First-principles data

MACE-MPA-0 (machine-learned potential) run on YbNbO4 (space group Cmmm) finished: volume = 14.0 Å³ per atom
GGA-PBE run on LiPSe2 (space group P4/mmm) finished: volume = 18.3 Å³ per atom
GGA-PBE run on SnHf5N8 (space group R-3m), under biaxial strain of -1% in the (0001) plane finished: volume = 13.2 Å³ per atom
GGA-PBEsol run on CaMg2As2 (space group P-3m1), under biaxial strain of -0.8% in the (0001) plane finished: volume = 22.7 Å³ per atom [measured: unstrained CaMg2As2 (P-3m1): volume = 23.26 Å³/atom (diffraction)]
GGA-PBE run on Mg2CuZnO4 (space group Amm2) finished: volume = 12.7 Å³ per atom
PET-MAD-S 1.6 (machine-learned potential) run on InGa2AlP4 (space group Cm), +1% biaxial strain in the (010) plane finished: volume = 21.9 Å³ per atom
GGA-PBE run on α-Ti, under 12 GPa pressure finished: volume = 15.9 Å³ per atom [measured: Ti (P63/mmc) at ambient pressure: volume = 17.64 Å³/atom (diffraction)]
r²SCAN run on PtNiSi2 (space group Pmc21), +3.6% [010] uniaxial strain finished: volume = 13.6 Å³ per atom
GGA-PBE run on α-quartz SiO2 (space group P3121), under biaxial strain of +2% in the (11-20) plane finished: volume = 13.9 Å³ per atom [measured: unstrained SiO2 (P3221): volume = 12.54 Å³/atom (diffraction)]
MACE-MPA-0 (machine-learned potential) run on Ca3O2Se (space group I4/mmm) finished: volume = 18.8 Å³ per atom
r²SCAN run on ZrS2 (space group Fm-3m) finished: volume = 20.4 Å³ per atom
PBE+D3(BJ) run on ZrSSe (space group P3m1) finished: volume = 23.1 Å³ per atom
r²SCAN run on Ga5N2As3 (space group C2), -3% biaxial strain in the (100) plane finished: volume = 16.9 Å³ per atom
GGA-PBEsol run on Cd6SeTe5 (space group Cm) finished: volume = 33.2 Å³ per atom
r2SCAN+rVV10 run on fcc Ir (space group Fm-3m) finished: volume = 14.2 Å³ per atom [measured: volume = 14.15 Å³/atom (diffraction)]
r²SCAN run on GaAl3N4 (space group P-43m) finished: volume = 10.7 Å³ per atom
GFN1-xTB (tight binding) run on Mo4SSe7 (space group Pm), +1.2% uniaxial strain along [100] (remark: doubtful: it relaxed to a cell whose proportions differ from the given one's by over 8%) finished: volume = 20.1 Å³ per atom
GGA-PBEsol run on YAl7N8 (space group P4/mmm) finished: volume = 9.3 Å³ per atom
AM05 run on Sr2ZrSnO6 (space group I4/m) finished: volume = 13.6 Å³ per atom
GGA-PBE run on Sn2PbSi5 (space group Pm), +3.6% biaxial strain in the (001) plane finished: volume = 27.8 Å³ per atom
GGA-PBEsol run on Ac2ZnSn (space group Fm-3m), under biaxial strain of -1% in the (001) plane finished: volume = 30.6 Å³ per atom
r2SCAN+rVV10 run on GeSi3C4 (space group Pmm2), -3% biaxial strain in the (001) plane finished: volume = 10.7 Å³ per atom
GGA-PBEsol run on BiPbP12 (space group P-1) finished: volume = 18.3 Å³ per atom
r²SCAN run on K2NiF4-type Sr2SnO4 (space group I4/mmm) finished: volume = 14.9 Å³ per atom